Computed values

As measured, Nb3Sn (Pm-3n) has a = 5.289 Å (beta-W type, polycrystal, X-ray diffraction). Within hybrid DFT (HSE06), A15 niobium stannide in Pm-3n, No. 223 is found to have a unit-cell edge length a of 5.282 Å. Experimentally, AlP (F-43m) has a = 5.467 Å. zinc-blende aluminium phosphide in F-43m, No. 216 was studied in SCAN, where its unit-cell edge length a equals 5.469 Å. In the lab, BaSnS2 (P21/c) shows a = 6.092, b = 12.162, c = 6.246 Å (monoclinic, P21/c setting, powder XRD, on the paper's own axes). Within vdW-DF3-opt2, monoclinic barium tin sulfide BaSnS2 in P21/c, No. 14 is found to have a unit-cell edge length a of 6.094 Å, a b of 12.126 Å, a unit-cell parameter c of 6.241 Å and an angle between the a and c axes of 96.85 °. In experiments on PtCu3 (Pm-3m), a = 3.682 Å (ordered Cu3Au type). Within HSEsol, Cu3Au-type PtCu3 is found to have a unit-cell edge length a of 3.669 Å.